Simulation summary

| Formula | Space group | System | Functional | Remark | Result | measured |
|---|---|---|---|---|---|---|
| CCl3F3Ge | No. 12 | - | HSEsol | - | calculated smallest direct gap 6.361 eV | - |
| Ga4SeS3 | Cm | - | rev-vdW-DF2 | - | calculated band gap 1.2 eV | - |
| Sr2Au2Bi | No. 65 | - | RPA@r2SCAN | - | energy of formation -0.8 eV/atom | - |
| In2Ge5 | No. 166 | - | PET-OMat-S (machine-learned potential) | - | energy of formation 0.2 eV/atom | - |
| In4AlN2Sb3 | No. 44 | - | PBEsol | without LO-TO splitting | top optical phonon 612 cm-1 | - |
| C14H8Se2 | P21/c | - | r2SCAN+D3(BJ) | - | volume 11 Å³/atom | volume 12.07 Å³/atom (298 K, diffraction) |
| Na3InCl6 | No. 146 | at 4 GPa | PET-OMat-S (machine-learned potential) | - | volume 23 Å³/atom | - |
| double perovskite Ba2FeMoO6 | Fm-3m | - | SOGGA | - | density of states within about 0.2 eV of the Fermi level 0.194 states/eV per atom; spin polarisation near the Fermi level -100 %; largest spin moment on one atom 3.707 μB | ordered moment 4.1 μB (for Fe, give or take 0.1, at 10 K, by neutron diffraction, on a powder) |
| Cu2Sb-type manganese aluminum germanide | No. 129 | +0.5% uniaxial strain along [100] | PBEsol | - | lattice constant c 5.824 Å; density 5.940 g/cm³; mean distance to the nearest neighbour 2.503 Å; shortest distance from Ge to its first shell of neighbours 2.495 Å; longest distance from Ge to its first shell of neighbours 2.726 Å; mean transverse strain -0.177 % | unstrained MnAlGe (P4/nmm): c = 5.933 Å; unstrained MnAlGe (tetragonal, P4/nmm): density 5.65 g/cm³ |
| Gd4BiSbS4 | No. 123 | - | PBEsol | - | density 6.846 g/cm³; mean distance to the nearest neighbour 2.851 Å; lattice constant a 4.393 Å; lattice constant c 13.67 Å; mean distance from the S site to its 4 nearest neighbours 2.652 Å | - |
| Pd3Fe7 | No. 12 | no spin | MVS | - | density of states within about 0.4 eV of the Fermi level 1.949 states/eV per atom | - |
| Mg2PbH6 | P-31m | - | RPA@r2SCAN | - | energy of formation 0.0 eV/atom | - |
| TiCuNiGa | F-43m | - | AM05 | - | volume 13 Å³/atom | - |
| Cd2In3MnS8 | No. 166 | - | r2SCAN | - | density 4.643 g/cm³; mean distance to the nearest neighbour 2.534 Å; lattice constant a 7.669 Å; lattice constant c 18.55 Å; mean distance from the Cd site to its 4 nearest neighbours 2.538 Å | - |
| ordered CdSe0.2Te0.8 | No. 119 | - | HSE06 | - | calculated smallest direct gap 1.389 eV | CdSe0.2Te0.8 (alloy, F-43m): band gap 1.43 eV (photoluminescence) |
| GaLuO3 | No. 10 | - | SevenNet-0+D3(BJ) (machine-learned potential) | without LO-TO splitting | top optical phonon 973 cm-1 | - |
| alpha-Ta2C | P-3m1 | - | GW (G0W0@PBE) | doubtful | mean Fermi velocity 4.156 10⁵ m/s | - |
| YCu | No. 63 | on the lattice of YAu | PBEsol | - | density of states within about 0.2 eV of the Fermi level 0.866 states/eV per atom; mean Fermi velocity 2.929 10⁵ m/s; shear modulus (Hill average) 13.69 GPa; Young's modulus (Hill average) 37.09 GPa; Poisson's ratio (Hill average) 0.355; longitudinal speed of sound in a polycrystal 3.327 km/s | unstrained YCu (Pm-3m): Poisson's ratio 0.3 (from measured elastic constants) |
| mixed-valence perovskite CsAuBr3 | - | -2.4% biaxial strain in the (001) plane, other dimensions held | HSE06@PBE | - | calculated smallest direct gap 0.780 eV | unstrained CsAuBr3 (I4/mmm): band gap 1.6 eV (optical measurement) |
| CdHg3ZnSe5 | Imm2 | - | r2SCAN | - | lattice constant a 4.279 Å; lattice constant b 4.280 Å; lattice constant c 30.60 Å; density 6.962 g/cm³; mean distance to the nearest neighbour 2.611 Å | - |
| InHOSe | No. 11 | - | PBEsol | - | volume 17 Å³/atom | - |
| Sc3PtCu2Al3 | No. 189 | - | HSE06 | - | density of states within about 0.2 eV of the Fermi level 0.355 states/eV per atom | - |
| R-diniobium pentoxide | - | -1.2% uniaxial strain along [001] | HSE06 | - | calculated smallest direct gap 4.449 eV; hole mass (harmonic mean over directions) 1.871 m_e; energy relative to the unstrained cell 1.540 meV/atom; uniaxial stress, positive in tension -2.729 GPa | unstrained Nb2O5 (orthorhombic T-phase, Pbam): band gap 3.42 eV (powder, UV-vis spectroscopy) |
| double perovskite cesium sodium scandium chloride | No. 225 | - | r2SCAN | - | volume 29 Å³/atom | - |
| RuGaO3 | No. 148 | on the lattice of RuAlO3 | HSE06 | - | largest spin moment on one atom 0.878 μB | - |
| C10H8BCl2N2 | No. 2 | at 4 GPa | HSE06+D3 | - | longest distance from N to its first shell of neighbours 1.504 Å; change in volume -17.00 % | - |
| NiAg2CuO4 | No. 10 | - | HSE06 | - | largest spin moment on one atom 0.974 μB | - |
| CrMn2Fe | No. 225 | - | PBEsol | doubtful; without LO-TO splitting | top optical phonon 276 cm-1 | - |
| YAu3O6 | C2/m | - | r2SCAN | - | transverse speed of sound in a polycrystal 1.925 km/s; elastic Debye temperature 266.9 K | - |
| V2Re2S3Te5 | P3m1 | on the lattice of Mo2Re2S3Te5 | rVV10 | - | mean distance to the nearest neighbour 2.602 Å; mean distance from the V site to its 6 nearest neighbours 2.637 Å | - |
| iron monosulfide | No. 187 | at 3 GPa | PBEsol | not the ground state | density of states within about 0.2 eV of the Fermi level 0.969 states/eV per atom; mean Fermi velocity 2.857 10⁵ m/s; spin polarisation near the Fermi level -25.88 %; largest spin moment on one atom 1.972 μB; orbital moment of the most magnetic element 0.038 μB | FeS (hexagonal) at ambient pressure: ordered moment 4 μB (for Fe, neutron diffraction) |
| Fe3Si4 | C2/m | spins ferromagnetic | LDA | - | density of states within about 0.4 eV of the Fermi level 0.853 states/eV per atom; spin polarisation near the Fermi level -9.08 %; largest spin moment on one atom 1.095 μB | - |